First-principles data

r2SCAN gives CaCu2 (space group Imma) a ρ_calc of 5.09 g/cm³, an E_compound − E_competing phases of 21 meV/atom, a cohesive energy per atom of 3.38 eV per atom and a D(EF) of 0.36 per eV per atom.

rev-vdW-DF2 predicts that BiLaOS2 (space group P4/nmm, #129) has a magnetic moment of 0.00 Bohr magnetons per atom.

PBE gives Sc2Y3Ge3 (space group P63/mcm, #193) a computed bandgap of 0.00 eV.

r2SCAN+rVV10 predicts that LiSi2P5 (space group P21/m, #11) has a computed smallest valence-to-conduction band separation at the same k-point of 1.08 eV.

r2SCAN+rVV10 gives MgK2Se2 (space group Ibam, #72) a lowest Γ-point optical vibrational wavenumber of 64 cm^-1 and an ω_max(Γ) with LO–TO splitting of 349 cm^-1.

a Pourbaix diagram (r2SCAN, with tabulated energies of ions and oxides) gives BiScS3 (space group Pnma) (pH: 7) a ΔG_pbx (pH 7, 1.23 V) of 5.06 eV per atom, a proportion of atoms other than O and H forming aqueous or gaseous species at 1.23 V and pH 7 of 60 % and a volume of O-bearing solid corrosion products normalized to the volume of material consumed (pH 7, 1.23 V) of 0.6.

r2SCAN gives MgHfSb (space group P4/nmm) a magnetic moment of 0.00 Bohr magnetons per atom.

r2SCAN gives BAsO4 (space group P-43n) a ρ_calc of 2.93 g/cm³, an E_compound − E_competing phases of 26 meV/atom and a cohesive energy per atom of 5.20 eV per atom. Measurements on BAsO4 (tetragonal, I-4) find a density of 3.64 g/cm³ (298 K).

r2SCAN predicts that GaAl2 (space group I4/mmm) has a formation enthalpy of 0.07 eV per atom.

r2SCAN gives LiKSe (space group P4/nmm, #129) a computed EP at the smallest direct gap of 4.82 eV.

Boltzmann equation in PET-MAD, on a structure that the potential relaxed and DFT didn't gives Ba2CN2Br2 (space group C2/m, #12) (temperature: 300) a MLIP-BTE fraction of phonon thermal conductivity arising from intermode tunneling at 300 K of 15 %, a 4ph share of the total scattering rate of heat-carrying phonons at 300 K (phonon BTE with an ML potential) of 14 % and a phonon MFP at 50% of cumulative κL at 300 K from the Boltzmann transport equation with an MLIP of 23.1 nm.

r2SCAN gives ordered Hf0.5Zr0.5O2 (space group P-4m2, #115) a highest zone-centre vibrational wavenumber excluding the longitudinal-optical (LO) shift of 660 cm^-1, a position of the strongest Raman peak between 120 and 400 cm⁻¹ of 307 cm^-1, a Raman scattering efficiency of the strongest peak in the 120–400 cm⁻¹ range of 296.4 10⁻⁹ per cm and steradian, a total Raman scattering efficiency in the 120–400 cm⁻¹ range (excluding LO modes) of 368.5 10⁻⁹ per cm and steradian and a fraction of the full spectrum's integrated Raman intensity due to the strongest line from 120 to 400 cm⁻¹ of 53 %.